Computed values

crystal; space group; system; functional; remark; result; observed
KCdSb; P63/mmc; -; DFT-HSE06; -; "density 4.303 g/cm³; mean distance to the nearest neighbour 3.133 Å; lattice constant a 4.831 Å; lattice constant c 10.43 Å; mean distance from the K site to its 12 nearest neighbours 3.819 Å"; -
MgGeO2; No. 186; -; DSH; -; computed band gap 2.98 eV; -
VPt3; No. 221; under uniaxial strain of +1% in the [111] direction; PET-OMat-S (machine-learned potential); -; lowest optical phonon at the zone centre (negative if imaginary) 99.72 cm⁻¹; -
CaYB2O6; No. 148; -; HISS; without LO-TO splitting; top optical phonon 1286 cm⁻¹; -
LiNbO2; P63/mmc; -; PBEsol+DMFT; -; "largest lasting moment of a d shell in the paramagnet 0.029 μB; largest instantaneous moment of a d shell 1.510 μB"; -
CuPbF6; No. 148; -; DFT-r2SCAN; -; volume 14.1 Å³ per atom; -
RaSnF6; No. 148; P = 6 GPa; DFT-PBEsol; -; "lowest optical phonon at the zone centre (negative if imaginary) 104.2 cm⁻¹; mean electronic relative permittivity 2.627; long-wavelength refractive index (mean over directions) 1.621; birefringence (extraordinary less ordinary index) 0.033"; -
ordered TiS0.25Te1.75; No. 156; -; PET-MAD-S 1.6 (machine-learned potential); doubtful: it includes the strain energy of another functional's geometry; energy of formation -0.79 eV per atom; -
ZnSe; No. 160; -; DFT-PBEsol; -; computed smallest direct gap 1.272 eV; ZnSe (F-43m): band gap = 2.6 eV (0 K)
Ru2Si; No. 225; P = 4 GPa; DFT-r2SCAN; -; volume 14.3 Å³ per atom; -
AlSb; P63/mmc; +2% biaxial strain in the (0001) plane, other dimensions held; DFT (LDA); -; computed band gap 0.00 eV; unstrained AlSb (F-43m): band gap = 1.68 eV (27 K)
ZnCdAl2Br8; No. 1; -; r²SCAN+D3(BJ); without LO-TO splitting; top optical phonon 448 cm⁻¹; -
Al4SbN3; No. 4; -; PET-OMAD-S+D3(BJ) (machine-learned potential); -; volume 14.0 Å³ per atom; -
CdAlAsSe; No. 160; -3% biaxial strain parallel to (0001); PET-OMat-S (machine-learned potential); -; "energy relative to the unstrained cell 16.45 meV/atom; mean in-plane stress, positive in tension -3.492 GPa"; -
MoO3; No. 173; -2.4% biaxial strain parallel to (10-10); DFT-r2SCAN; -; volume 11.8 Å³ per atom; unstrained MoO3 (Pnma): volume = 12.69 Å³/atom (diffraction)
In2GaBSb2P2; No. 25; -; PBEsol+D3; -; density of states within about 0.4 eV of the Fermi level 0.140 states/eV per atom; -